Simulation summary

Within PET-MAD-S 1.6 (machine-learned potential), BeSO4 [I-4] is found to have a cell volume per atom of 11.6 Å^3/atom. Experiment gives it a volume of 11.59 Å³/atom (diffraction).